* NiSc2 (space group Fd-3m): r2SCAN meta-GGA bulk modulus 90 GPa
* Os3WZr2 (space group R-3m): r2SCAN meta-GGA bulk modulus 260 GPa
* N3TiV2 (space group C2/m): r2SCAN meta-GGA bulk modulus 272 GPa
* K2PdSe4Sn (space group I4/mcm): r2SCAN meta-GGA bulk modulus 24 GPa
* KMo8O32Pb7 (space group P-4): r2SCAN meta-GGA bulk modulus 69 GPa
* KMnS2 (space group Pnma): r2SCAN meta-GGA bulk modulus 33 GPa
* Cs4GeSi2Sn (space group C2/c): r2SCAN+rVV10 bulk modulus 16 GPa
* KO12Si4Ti2 (space group C2/m): r2SCAN meta-GGA bulk modulus 75 GPa
* CoGeTa (space group Pnma): r2SCAN meta-GGA bulk modulus 233 GPa
* Mg9Sb2AsN3 (space group P-3m1): r2SCAN+rVV10 bulk modulus 90 GPa
* CmSiO4 (space group I41/amd): r2SCAN meta-GGA bulk modulus 144 GPa
* GeNdOsSi2 (space group I4mm): r2SCAN meta-GGA bulk modulus 124 GPa
* CsPdSe (space group C2/m): r2SCAN meta-GGA bulk modulus 23 GPa
* GeO32Zr15 (space group I-42m): r2SCAN meta-GGA bulk modulus 132 GPa
* ScMoGa5Ge (space group Cmmm): r2SCAN meta-GGA bulk modulus 116 GPa
* AgInMg2Te4 (space group I-42m): r2SCAN+rVV10 bulk modulus 41 GPa
* Pt2In3 (space group P-3m1): r2SCAN meta-GGA bulk modulus 128 GPa
* GeSiO4 (space group P3121): r2SCAN+rVV10 bulk modulus 46 GPa
* GeSi3C4 (space group Pmn21): r2SCAN+rVV10 bulk modulus 221 GPa
* Lu2ZnSe4 (space group Fd-3m): r2SCAN meta-GGA bulk modulus 64 GPa
* LiOH·H2O (space group Ima2): r2SCAN+D4 bulk modulus 40 GPa
* BiI3Ra3 (space group Pm-3m): r2SCAN+rVV10 bulk modulus 21 GPa
* Mg4N9Sb2Sc3 (space group C2/m): r2SCAN+rVV10 bulk modulus 185 GPa
* InMgNi (space group F-43m): r2SCAN meta-GGA bulk modulus 76 GPa
* Ba4O19Pt6 (space group I23): r2SCAN meta-GGA bulk modulus 107 GPa
* Co2Ge7Ni (space group I4/mmm): r2SCAN meta-GGA bulk modulus 127 GPa
* AlCr3O6 (space group R-3): r2SCAN meta-GGA bulk modulus 218 GPa
* Bi2In13Se21 (space group P-3): r2SCAN+rVV10 bulk modulus 39 GPa
* CeTi2O6 (space group C2/m): r2SCAN+rVV10 bulk modulus 159 GPa
* S6O17 (space group P1): r2SCAN meta-GGA bulk modulus 9 GPa
* Ga14RuSiN16 (space group Cm): r2SCAN meta-GGA bulk modulus 195 GPa
* beta-Bi2O3: r2SCAN+rVV10 bulk modulus 42 GPa [measured: bulk modulus = 38 GPa (powder, synchrotron X-ray diffraction in a diamond anvil cell)]